DFT results

Q: What does LAK give for the (11-20) surface of Pb5S2Se2Te (space group R-3m) (8.6 Å film)?
A: The calculated electronic band gap is 1.46 eV.

Q: What does HSE06 give for the zinc-blende CuCl (110) surface (space group F-43m) (slab thickness = 11.5 Å) (remark: doubtful: the cells may differ in a second way, such as a distortion that only some of them made, so their differences needn't come from the stated change)?
A: The calculated electronic band gap is 3.08 eV.
Experiment gives bulk CuCl (F-43m) a band gap of 3.5 eV (direct, approximate).

Q: What does HSE06@PBE give for the InGa₂P₂As (010) surface (space group Cm) (slab thickness = 4.0 Å)?
A: The calculated electronic band gap is 2.48 eV.

Q: What does HSE06 give for vacancy-ordered double perovskite Cs2TeCl6 (space group Fm-3m)?
A: The calculated electronic band gap is 3.59 eV.
Experimentally, it has an optical gap of 2.51 eV (powder, optical absorption edge).

Q: What does PBE0@PBE give for beta-Ge3N4 (space group P63/m)?
A: The calculated electronic band gap is 4.37 eV.

Q: What does PBEsol give for the ordered Ga₀.₄Al₀.₆As₀.₆Sb₀.₄ (11-20) surface (space group R3m) (slab thickness = 8.3 Å)?
A: The calculated electronic band gap is 0.79 eV.

Q: What does HSE06 give for a sheet of W2S3Se (space group Pmn21) (1 layer)?
A: The calculated electronic band gap is 2.38 eV.

Q: What does r2SCAN give for the CaBe₂As₂ (11-20) surface (space group P-3m1) (slab thickness = 3.9 Å)?
A: The calculated electronic band gap is 2.33 eV.

Task: estimate the SCAN result for CsKB6H6 (space group F-43m).
Answer: calculated electronic band gap 4.95 eV

Q: What does HSEsol give for a 2D sheet of WTe₂?
A: The calculated electronic band gap is 1.69 eV.

Task: estimate the PBE result for the (100) surface of ScB2N3 (space group C2/m) (15.9 Å film).
Answer: calculated electronic band gap 0.00 eV

Task: estimate the PBEsol result for the corundum-type In₂O₃ (0001) surface (space group R-3c) (slab thickness = 4.9 Å).
Answer: calculated electronic band gap 1.21 eV
In experiments on bulk In2O3 (corundum type, R-3c), the band gap is 3.0 eV (approximate).

Q: What does HSE06+D3(BJ)-ATM give for the ordered Sc₀.₇₅In₀.₂₅N (110) surface (space group P4/mmm) (slab thickness = 6.8 Å)?
A: The calculated electronic band gap is 2.00 eV.

Q: What does r2SCAN give for the (110) surface of CuTe (space group Fm-3m) (5.7 Å film)?
A: The calculated electronic band gap is 0.00 eV.

Task: estimate the LDA result for a 2D sheet of CdI2-type HfSe₂ (2-layer).
Answer: calculated electronic band gap 0.22 eV
Measurements on bulk HfSe2 (P-3m1) find a band gap of 1.1 eV.

Q: What does r2SCAN give for a 2D sheet of AlNbN₂Br₂ (space group Pm) (1-layer-thick film)?
A: The calculated electronic band gap is 1.44 eV.